DFT results

formula & space group & case & functional & lattice thermal conductivity along c at 300 K by the Boltzmann equation in HSE06 [W/(m K)] & experiment \\
\hline
AlGeTe & R$\bar{3}$m, rhombohedral & temperature: 300 & HSE06+D3 & 3.44 & - \\
YNbN$_2$ (yttrium niobium nitride) & P6$_3$/mmc, hexagonal & temperature: 300 & HSE06 & 64.27 & - \\
InTa$_3$O$_9$ (indium tantalum oxide) & P2$_1$/m, monoclinic & temperature: 300 & HSE06 & 1.90 & - \\
Sc$_4$TeS$_5$ & C2/m, monoclinic & temperature: 300 & HSE06 & 2.68 & - \\
ZnBeTe$_2$ (zinc beryllium telluride) & P$\bar{4}$m2, tetragonal & temperature: 300 & HSE06 & 17.96 & - \\
double perovskite La$_2$ZnTiO$_6$ & - & temperature: 300 & HSE06 & 3.47 & - \\
CaLaMgTaO$_6$ & Pc, monoclinic & temperature: 300 & HSE06 & 3.26 & - \\
AgCu$_2$PS$_4$ & Pmn2$_1$, orthorhombic & temperature: 300 & HSE06 & 1.16 & - \\
CuZnGaTe$_3$ (copper zinc gallium telluride) & Cm, monoclinic & temperature: 300, grain: 20 & HSE06 & 8.23 & - \\
T2-MgAl$_2$C$_2$ & P$\bar{3}$m1, trigonal & temperature: 300 & HSE06 & 15.04 & - \\
B6P & R-3m & temperature: 300 & HSE06 & 205.93 & thermal conductivity = 38 W/(m K) (boron carbide type, polycrystal, 300 K) \\
Hg$_2$SnSiP$_4$ & I$\bar{4}$, tetragonal & temperature: 300 & HSE06 & 2.68 & - \\
cubic BAs & - & temperature: 300 & HSE06 & 1572.22 & thermal conductivity = 1160 W/(m K) (295 K, time-domain thermoreflectance) \\
Ba$_5$Ta$_4$O$_{15}$ (barium tantalum oxide) & P$\bar{3}$m1, trigonal & temperature: 300 & HSE06 & 1.72 & - \\
Mg$_2$HgCdSe$_4$ (magnesium mercury cadmium selenide) & I$\bar{4}$2m, tetragonal & temperature: 300 & HSE06 & 2.06 & - \\
monoclinic Sr$_2$SiO$_4$ & - & temperature: 300 & HSE06 & 1.48 & - \\